Heusler ScPd2Pb: theory against experiment

### Lattice constant a
| source | value | notes |
|---|---|---|
| r²SCAN | 6.647 Å | calculated |
| expt. | 6.63 Å | powder X-ray diffraction |